Computed values

Task: estimate the r²SCAN result for hexagonal tungsten carbide (space group P6̄m2) (shear strain of +3.6% between the [11̄00] and [112̄0] directions).
Answer: lowest optical phonon at the zone centre (negative if imaginary) 567.3 cm⁻¹

Q: What does GGA-PBEsol give for simple cubic antimony (P = 4 GPa)?
A: The volume is 27 Å³/atom.
In experiments on Sb (Pm-3m) at ambient pressure, the volume is 31.55 Å³/atom (diffraction).

Task: estimate the GGA-PBE result for PtPdSi (space group F4̄3m).
Answer: volume 16 Å³/atom

Task: estimate the DFT-LDA result for manganese tetraboride (space group Immm) (alternating spin-up and spin-down (110) planes).
Answer: calculated band gap 0.0 eV

Q: What does GGA-PBE give for Ta₂VMn (space group P2/m) (biaxial ε∥ = -2%, (001) plane)?
A: The lattice constant a is 2.774 Å, the lattice constant b is 4.120 Å, the lattice constant c is 5.337 Å, the density is 12.92 g/cm³, the mean distance to the nearest neighbour is 2.599 Å and the shortest distance from Mn to its first shell of neighbours is 2.587 Å.

Q: What does rVV10 give for Sc₂Ge₂Te₅ (space group P3̄m1) (biaxial ε∥ = -1%, (0001) plane)?
A: The mean electron effective mass is 0.57 m_e.

Task: estimate the GGA-PBEsol result for CaY (space group Pm3̄m) (under uniaxial strain of -3% in the [110] direction, other dimensions fixed).
Answer: calculated band gap 0.0 eV

Task: estimate the GGA-PBEsol result for Cd₄SSe₂Te (space group P3m1) (biaxial ε∥ = +2%, (0001) plane).
Answer: energy relative to the unstrained cell 4.906 meV/atom and mean in-plane stress, positive in tension 1.496 GPa

Q: What does DFT-LDA give for rutile-type tungsten dioxide?
A: The density of states within about 0.2 eV of the Fermi level is 0.283 states/eV per atom.

Task: estimate the DFT-LDA result for Heusler TiNi₂Al.
Answer: volume 12 Å³/atom

Q: What does HSE06@PBE give for GeSi₂ (space group P3m1) (under uniaxial strain of +2% in the [0001] direction, other dimensions fixed)?
A: The calculated band gap is 1.1 eV.

Q: What does MACE-MPA-0+D3(BJ) (machine-learned potential) give for CuAu-ordered GaAlN₂ ((001)-plane biaxial strain: +2%, cell clamped out of plane)?
A: The energy relative to the unstrained cell is 10.63 meV/atom and the mean in-plane stress, positive in tension is 7.453 GPa.

Q: What does r²SCAN give for In₄NP₂As (space group R3m)?
A: The formation energy is -0.2 eV/atom.

Task: estimate the GGA-PBE result for Pb2HfSnO6 (space group R3m).
Answer: formation energy -2.0 eV/atom

Q: What does rVV10 give for MoReTe4 (space group P-6m2) (at 2 GPa)?
A: The density of states within about 0.2 eV of the Fermi level is 0.585 states/eV per atom, the spin polarisation near the Fermi level is 26.32 % and the largest spin moment on one atom is 0.447 μB.

Q: What does r²SCAN give for Pb₃SnTe₄ (space group P4/mmm)?
A: The calculated band gap is 0.6 eV.

Task: estimate the GGA-PBEsol result for In2BP2As (space group P3m1) (remark: without LO-TO splitting).
Answer: highest zone-center phonon frequency 697 cm-1

Task: estimate the GGA-PBE result for beta-MnAu.
Answer: volume 16 Å³/atom

Task: estimate the GGA-PBEsol result for In₃AlO₆ (space group R3).
Answer: volume 12 Å³/atom

Q: What does GGA-PBEsol give for Cu2CoMnO4 (space group I-4m2) (+0.5% biaxial strain in the (001) plane)?
A: The volume is 9 Å³/atom.

Q: What does HSE give for Ga3Al2N5 (space group R3m) (+1.5% biaxial strain in the (0001) plane)?
A: The calculated band gap is 3.5 eV.
When Al0.4Ga0.6N (alloy, wurtzite, P63mc) is measured, the band gap is 4.22 eV (film, 295 K, optical transmission).

Task: estimate the GGA-PBEsol result for MnFePd₆ (space group P4/mmm).
Answer: net magnetic moment 1.1 μB/atom

Q: What does PET-OMat-S (machine-learned potential) give for Nb₂SeS (space group P6̄m2)?
A: The volume is 17 Å³/atom.

Q: What does GGA-PBE give for Hf₂ZrTiO₈ (space group Pmm2) (P = 10 GPa) (remark: doubtful: the differences between the cells may be largely numerical noise or rounding)?
A: The hole mass (harmonic mean over directions) is 1.171 m_e.

Q: What does MACE-MPA-0 (machine-learned potential) give for Mg3SeTe2 (space group P-3m1)?
A: The volume is 25 Å³/atom.

Task: estimate the GGA-PBE result for Sc₃AlN₄ (space group P6̄m2).
Answer: bulk modulus 165 GPa

Task: estimate the DFT-LDA result for theta-dinickel silicide (P = 6 GPa).
Answer: volume 10 Å³/atom
As measured, Ni2Si (P63/mmc) at ambient pressure has a volume of 10.51 Å³/atom (diffraction).

Q: What does PBE+D3(BJ) give for Cd₂ZnCl₆ (space group P3̄m1)?
A: The volume is 24 Å³/atom.

Q: What does MACE-MPA-0 (machine-learned potential) give for SrNbO₃ (space group P4/mbm)?
A: The formation energy is -2.9 eV/atom.

Q: What does PET-OMAD-S (machine-learned potential) give for GaSb₃N₄ (space group P4̄3m)?
A: The volume is 17 Å³/atom.

Q: What does HSE give for hafnium titanate (space group Cm)?
A: The calculated smallest direct gap is 4.842 eV.

Task: estimate the MACE-MPA-0 (machine-learned potential) result for Y2SrTiO6 (space group R32) (at 8 GPa).
Answer: volume 14 Å³/atom